Calculated properties

| compound | space group | method | average volume per atom [A^3/atom] | experiment |
|---|---|---|---|---|
| SrBiO3 | P21/c | DFT-r2SCAN | 15.5 | volume = 15.38 Å³/atom (diffraction) |
| MoCd16Hg15O16Se16 | No. 1 | DFT-r2SCAN | 21.5 | - |
| Ag6Pd | No. 166 | DFT-r2SCAN | 17.0 | - |
| Cu24PbBa7O32 | No. 69 | r²SCAN+U | 14.8 | - |